Simulation summary

Within PET-OMat-S (machine-learned potential), Sc substituting for Ta (12-fold site) in Ta3B2 (P4/mbm) (1 in 18) is found to have an energy of substitution of 1.10 eV.
Within rev-vdW-DF2, HfZrSe4I4 (P1) is found to have a formation energy of -1.06 eV atom⁻¹.
A neutral vacant nitrogen site (VN) in C3N (Cmmm) (32-atom cell) was studied in HLE16 (remark: doubtful: differences from other cells or methods may come from unequal k-meshes, smearings or other settings), where its maximum site-projected spin moment equals 2.124 μB.
The (010) surface of Cs2BaCd2Se4 (C2/m) (6.7 Å film) was studied in HLE16, where its ionisation energy equals 4.16 eV.
Within r²SCAN, Sc3CAs (Cmcm) is found to have a density of states N(E) averaged over approximately EF ± 0.4 eV of 0.664 states/eV per atom.
Within HSE06, neutral antimony on the phosphorus site (SbP) in Ti4N2PSb (P-6m2) (32-atom cell, from the pure elements) (remark: doubtful: it includes the strain energy of another functional's geometry) is found to have a defect formation enthalpy ΔHf of 2.20 eV.
BaSiF6 (110) (Fm-3m) (6.0 Å film) was studied in r²SCAN+D4, where its surface energy σ equals 0.50 J/m^2.
Within r²SCAN, YCuP (P-6m2) is found to have a unit cell dimension a of 3.917 Å, a lattice constant c of 3.961 Å, a volumetric mass density of 5.787 g/cm^3, an average nearest-neighbour interatomic distance of 2.510 Å and a minimum interatomic distance of 2.262 Å.
Pb2SnSSe2 (11-20) (P-3m1) (4.2 Å film) was studied in LDA (remark: doubtful: it includes the strain energy of another functional's geometry), where its surface energy σ equals 0.34 J/m^2.
The (110) surface of HoPO4 (I41/amd) (4.9 Å film) was studied in r²SCAN, where its maximum site-projected spin moment equals 3.886 μB.
Within r²SCAN, niobium at the hafnium position (NbHf) (13-fold site) in Hf4RhZn (P4/mmm) (1 in 16) is found to have a unit cell dimension a of 3.250 Å, a lattice constant c of 10.74 Å, a mean dopant-site bond length (CN = 13) of 3.045 Å and a relative change in volume per atom of -0.755 %.
In4Ga3P6As (Cm) was studied in PBEsol, where its computed max. energy gap near EF equals 0.229 eV and its computed gap between the highest occupied and lowest unoccupied levels equals 0.229 eV.
Within r²SCAN+rVV10, Cd4FeOSe4 (100) (I-4) (4.5 Å film) is found to have a net magnetic moment μ of 0.40 μB per atom.
Within PET-OMat-S (machine-learned potential), NbCo4Ag (F-43m) is found to have a mean atomic volume of 12.8 Å^3/atom.
Mn substituting for Ru (14-fold site) in Ru2PtNiAl4 (P4mm) (1 in 8) was studied in r²SCAN+rVV10, where its spin polarization P close to the Fermi level equals -2.29 % and its maximum site-projected spin moment equals 3.463 μB.
A (110) surface slab of Cr3Pd2 (about 8 Å thick, with V for the outermost Cr) was studied in PBEsol, where its work function φ equals 4.85 eV.
Within PBEsol, the (110) surface of PtAuAg2 (Pmm2) (9.2 Å film) (remark: doubtful) is found to have a density of states N(E) averaged over approximately EF ± 0.2 eV of 0.390 states/eV per atom.
Platinum at the vanadium position (Pt_V) in tetragonal LaVO4 (I41/amd) (25% Pt) was studied in r²SCAN (remark: doubtful), where its computed max. energy gap near EF equals 0.717 eV. In the lab, undoped LaVO4 (monoclinic monazite, P21/c) shows a band gap of 3.4 eV (powder, 300 K, diffuse reflectance).
Within rSCAN, RhAsP (100) (P21) (16.2 Å film) is found to have a CBM depth below vacuum of 5.21 eV.
Within PBEsol, Ti3CoS6 (11-20) (R-3) (11.5 Å film) is found to have a density of states N(E) averaged over approximately EF ± 0.2 eV of 0.491 states/eV per atom.
Within HSE06, Cu8Sb (100) (I4/mmm) (7.8 Å film) is found to have a density of states N(E) averaged over approximately EF ± 0.2 eV of 0.150 states/eV per atom.
Within HISS, nickel at the copper position (NiCu) in Ag3Cu2 (I4/mmm) (1 in 10) is found to have a density of states N(E) averaged over approximately EF ± 0.4 eV of 0.209 states/eV per atom.
Within PET-MAD-S 1.6 (machine-learned potential), Cu5Zn2Al (I4/mmm) is found to have a formation energy of -0.15 eV atom⁻¹.
CsRbAg6Te2S2 (Cm) was studied in mBEEF, where its me* equals 0.56 m0.
Within r²SCAN, Pt2NiCu3 (100) (C2/m) (11.7 Å film) is found to have a work function φ of 4.81 eV.
Within HSE06, a neutral vacant nickel site (VNi) (13-fold site) in Ni6In2C (P4/mmm) (36-atom cell) is found to have a density of states N(E) averaged over approximately EF ± 0.4 eV of 0.413 states/eV per atom.
MoMnGaC (11-20) (P-3m1) (5.9 Å film) was studied in HSE12, where its density of states N(E) averaged over approximately EF ± 0.2 eV equals 0.239 states/eV per atom, its spin polarization P close to the Fermi level equals -2.00 % and its maximum site-projected spin moment equals 3.636 μB.
A (110) film of LaSc2Al3 (about 12 Å thick (on the ordered crystal's own axes)) was studied in r²SCAN, where its density of states N(E) averaged over approximately EF ± 0.2 eV equals 0.511 states/eV per atom.
Within PBEsol, LaAu2AgAl2 (11-20) (P-3m1) (11.0 Å film) is found to have a surface energy σ of 1.19 J/m^2.
Tellurium at the antimony position (TeSb) (site 1 of 6) in In5Al3As2Sb6 (Pm) (1 in 12) was studied in HSE06 (remark: doubtful), where its energy of substitution equals 0.36 eV.
Cd5SSeTe3 (Cm) was studied in TM (remark: doubtful: it includes the strain energy of another functional's geometry), where its formation energy equals -0.41 eV atom⁻¹.
La4PdPt3Si4 (C2) was studied in PBEsol, where its computed band gap equals 0.00 eV.